Calculated properties

With RPBE, we obtain for HfMoN₂ (P6̄m2) (remark: doubtful: it includes the strain energy of another functional's geometry) a formation energy of -0.62 eV per atom.
Calculations on cubic TiH₂ (ε_biax = -2.25% in the (110) plane) with r²SCAN yield a volume of 7.1 Å³ per atom. In experiments on unstrained TiH2 (Fm-3m), the volume is 7.25 Å³/atom (diffraction).
With PBEsol, we obtain for WMo (R-3m) a calculated band gap of 0.00 eV.
With rev-vdW-DF2, we obtain for ordered TlCl₀.₅I₀.₅ (Amm2) (ε_biax = -2.4% in the (001) plane) a calculated band gap of 1.50 eV.
Calculations on ordered In₀.₅Ga₀.₅Te (P6̄m2) with r²SCAN+D3(BJ)-ATM yield a volume of 33.4 Å³ per atom.
With PBEsol, we obtain for TiSiN₂O (Cc) (remark: doubtful) a hole mass (harmonic mean over directions) of 2.115 m_e.
With PBE, we obtain for ordered Mg₀.₇₅Zn₀.₂₅O (Imm2) (remark: without LO-TO splitting) a highest zone-center phonon frequency of 541 cm⁻¹.
With AM05, we obtain for LaBiAl₂O₆ (R32) a mean electron effective mass of 0.32 electron masses.
With r²SCAN, we obtain for NbVN₂ (Pmm2) (ε_biax = +1.5% in the (001) plane) a volume of 9.9 Å³ per atom.
With PBE+D3(BJ), we obtain for Ti2Sn2S5Te3 (Pm) (-2.4% biaxial strain in the (001) plane) a volume of 23.0 Å³ per atom.
With PBE+U, we obtain for SrInCoO₄ (P6̄) a net magnetic moment of 0.19 μB per atom.
Calculations on hexagonal LaBr₃ (P6₃/m) with PBE0 yield a calculated smallest direct gap of 5.340 eV. Measurements on it find an optical gap of 5.4 eV (10 K, synchrotron luminescence excitation spectra).